At the PBE level, Pb2WO5 (space group C2/m, No. 12) shows a volume of 18.8 Å³ per atom.

At the HSEsol level, a neutral Se vacancy defect (site 1 of 2) in a sheet of As2Se3 (arsenic triselenide) (supercell size: 30 atoms) shows a computed widest gap near the Fermi level of 2.132 eV and a computed gap between filled and empty levels of 2.132 eV.

According to r2SCAN, the TiGeSi(100) surface (space group C2/c, No. 15) (10.6 Å thick) has a surface energy of 1.67 J/m².

According to PBE+D3(BJ), a sheet of W2S3Te (space group Pmn21) (4 layers) (remark: doubtful) has a work function of 5.64 eV.

According to PBEsol, a Sb-on-Pb substitution in Au2PbP2 (space group Cmcm, No. 63) (1 out of 6) has a density of states within about 0.4 eV of the Fermi level of 0.298 states/eV per atom.

According to PBEsol, a neutral C interstitial defect in TaSi2 (tantalum disilicide) (space group P3_112, No. 151) (supercell size: 27 atoms) has a density of states within about 0.4 eV of the Fermi level of 0.290 states/eV per atom.

At the PBE level, beta-iron monoboride (space group Pnma, No. 62) shows a net moment of 0.61 μB per atom. Experiment gives FeB (Pnma) a saturation moment per atom of 0.55 μB (beta-FeB type, 4 K, magnetometry).

At the MACE-MPA-0 (machine-learned potential) level, Co3Ni2Cu3Al8 (space group Pmm2, No. 25) shows a bulk modulus of 161 GPa.

According to PET-OMat-S+D3(BJ) (machine-learned potential), the InAlSe3(11-20) surface (space group R3c, No. 161) (10.0 Å thick) has a surface energy of 0.47 J/m².

At the PET-OMat-S (machine-learned potential) level, Si2Ge5C (space group P-42m, No. 111) shows a volume of 19.6 Å³ per atom.

At the PBEsol level, a Nb-on-Ti substitution (next to 2 Ge and 8 Si) in Ti2GeSi3 (space group P2, No. 3) (doped with 25% niobium) shows a density of states within about 0.4 eV of the Fermi level of 0.291 states/eV per atom.

At the HSE06@PBE level, the (001) face of galena (lead sulfide) (11.8 Å thick) shows an electron affinity of 3.02 eV. When PbS (Fm-3m) is measured, the electron affinity is 4.6 eV (300 K).

According to HSE06, the (110) surface of zinc-blende AlAs (space group F-43m) (12.0 Å film) has a computed band gap of 1.66 eV. Measurements on bulk AlAs (F-43m) find a band gap of 2.16 eV.

According to PBE0@PBE, TlBiS2 (thallium bismuth sulfide) (space group R-3m, No. 166) has a computed smallest direct gap of 1.059 eV. In the lab, it shows a band gap of 0.4 eV.

At the PBE level, a neutral Si vacancy in Nb5Si3 (space group P63/mcm) (32-atom cell) shows a mean outward shift of the defect site's first shell of neighbours of 0.007 Å and a largest shift of a host atom of 0.270 Å.

According to rSCAN, the alpha-quartz silica(0001) surface (7.3 Å thick) (remark: doubtful: it includes the strain energy of another functional's geometry) has a surface energy of 2.57 J/m². In experiments on SiO2 (quartz, P3121), the mean surface energy is 0.78 J/m² (powder).

At the MS2 level, the (11-20) face of MnBi (manganese bismuth) (space group P6_3/mmc, No. 194) (6.3 Å thick) (remark: doubtful: it includes the strain energy of another functional's geometry) shows a surface energy of 0.96 J/m².

According to LDA, SnPb3Se4 (space group Pm-3m, No. 221) has a volume of 26.6 Å³ per atom.

According to r2SCAN, the C14 Laves phase Mg2Cu3Si(10-10) surface (4.3 Å thick) (remark: doubtful) has a density of states within about 0.2 eV of the Fermi level of 0.441 states/eV per atom.

According to PBEsol, the HfSiC2(11-20) surface (space group R3m, No. 160) (4.9 Å thick) has an electron affinity of 3.70 eV.

At the PBEsol level, a S-on-N substitution (next to 3 Ge) in Ge3Si3N8 (space group P-6, No. 174) (1 out of 16) (remark: doubtful) shows a substitution energy of 3.55 eV.

At the PBEsol level, the (110) surface of Hg2SSe (space group Pmc21) (3.7 Å film) shows an ionization potential of 5.32 eV.

At the PBE level, the (10-10) surface of anti-CdI2-type Ti2O (space group P-3m1) (5.2 Å film) shows a work function of 3.56 eV.

According to RPBE, the rhombohedral nickel subsulfide(0001) surface (9.5 Å thick) has a work function of 5.14 eV.

According to MACE-MPA-0 (machine-learned potential), Ba3EuO4 (space group Pm-3m) has an elastic Debye temperature of 301.0 K.

At the MACE-MPA-0+D3(BJ) (machine-learned potential) level, a neutral Li vacancy defect (2-fold site) in LiH2OBr (space group Cmcm, No. 63) (40-atom cell, μi = μi(pure element)) shows a defect formation energy of 4.04 eV.

According to PET-OMat-S (machine-learned potential), Hf4Al2CN (space group P-3m1, No. 164) has a volume of 16.3 Å³ per atom.

At the PBEsol level, the Fe2CoAl(110) surface (space group P4/mmm, No. 123) (3.9 Å thick) shows a density of states within about 0.2 eV of the Fermi level of 0.976 states/eV per atom, a spin polarisation near the Fermi level of -48.92 % and a largest spin moment on one atom of 2.455 μB.

At the PBEsol level, the Sc2In(10-10) surface (space group P6_3/mmc, No. 194) (12.9 Å thick) shows a density of states within about 0.2 eV of the Fermi level of 1.031 states/eV per atom.

According to PBE, the NbMoN2(11-20) surface (space group P-6m2, No. 187) (5.9 Å thick) has a surface energy of 1.66 J/m².

At the AM05 level, the Ba2LaNbO6(010) surface (space group C2/m, No. 12) (9.2 Å thick) (remark: doubtful: it includes the strain energy of another functional's geometry) shows a surface energy of 1.10 J/m².

At the PBE level, a two-dimensional crystal of ZrSnS2Se2 (remark: doubtful: the k-mesh, or the interpolation on it, may be too coarse) shows a work function of 5.95 eV.